Computed values

Experiment gives AgInS2 (I-42d) a band gap of 1.87 eV (chalcopyrite, 300 K).
Q: What does GW (G0W0@r²SCAN) give for chalcopyrite silver indium sulfide?
A: The theoretical bandgap is 1.6 eV.

Task: estimate the HSE06 result for barium bromate [Fdd2].
Answer: theoretical bandgap 6.2 eV

Task: estimate the HSE06 result for NaAlS2 [I-42d].
Answer: theoretical bandgap 4.8 eV

Q: What does an optimally tuned hybrid with spin-orbit coupling give for CdAsP [Pna21]?
A: The theoretical bandgap is 1.9 eV.

Q: What does HSE06 give for ScCrF6 [Fm-3m]?
A: The theoretical bandgap is 5.5 eV.

Q: What does r²SCAN give for CaGaN [P4/nmm]?
A: The theoretical bandgap is 0.0 eV.

Q: What does HSE06 give for potassium hexachlorotellurate [P21/c]?
A: The theoretical bandgap is 3.4 eV.

Experiment gives Zr0.8Y0.2O1.9 (alloy, Fm-3m) an optical gap of 6.0 eV (direct allowed transition fit; aerosol-assisted CVD film, Tauc plot).
Task: estimate the HSE06 result for Y2Zr8O19 [P-4m2].
Answer: theoretical bandgap 3.7 eV

Task: estimate the HSE06 result for Sb2(SeO3)2(SeO4) [C2/c].
Answer: theoretical bandgap 5.0 eV

Q: What does PBE0 give for Al2Si2O7 [C2/c]?
A: The theoretical bandgap is 7.9 eV.

Task: estimate the G0W0 with spin-orbit coupling result for AsPO4 [Pnma].
Answer: theoretical bandgap 8.0 eV

Q: What does r²SCAN give for Mg3Rh4Pb [R-3m]?
A: The theoretical bandgap is 0.0 eV.

Q: What does HSE06 give for anti-Ruddlesden–Popper Ba4As2O [I4/mmm]?
A: The theoretical bandgap is 1.2 eV.

Q: What does r²SCAN give for K2Se3 [Cmc21]?
A: The theoretical bandgap is 0.9 eV.

Measurements on SiTe (amorphous) find an optical gap of 1.24 eV (mobility edge to mobility edge transition, pump-probe reflectivity).
Task: estimate the HSE06 result for SiTe [Fm-3m].
Answer: theoretical bandgap 0.0 eV

Task: estimate the GW (G0W0@r²SCAN) result for Tl2HgGeTe4 [I-42m].
Answer: theoretical bandgap 0.6 eV

In the lab, GaAl3N4 (alloy, P63mc) shows a band gap of 5.2 eV (film, doped, 295 K, photoluminescence).
Q: What does evGW0 give for GaAl3N4 [Pm]?
A: The theoretical bandgap is 5.7 eV.

Experimentally, Y2Cl3 (C2/m) has an optical gap of 1.14 eV (at room temperature, from optical reflectance, on a pressed powder).
Task: estimate the an optimally tuned hybrid with spin-orbit coupling result for Y2Cl3 [C2/m].
Answer: theoretical bandgap 1.4 eV

Task: estimate the HSE06 result for Rb2Ba6Sb5HO [I4/mcm].
Answer: theoretical bandgap 1.5 eV

Q: What does r²SCAN give for Zr2Ni3P4 [P-4m2]?
A: The theoretical bandgap is 0.0 eV.

Q: What does DD-r²SCANH with spin-orbit coupling give for Sr3Si4P6 [P21/m]?
A: The theoretical bandgap is 1.4 eV.

Task: estimate the r²SCAN result for Mn2Si [P63/mmc].
Answer: theoretical bandgap 0.0 eV

Task: estimate the HSE06+D3 result for Cd4ZnSe5 [Cmc21].
Answer: theoretical bandgap 1.8 eV

Task: estimate the HSE06 result for Cu2AlS3 [Cc].
Answer: theoretical bandgap 0.0 eV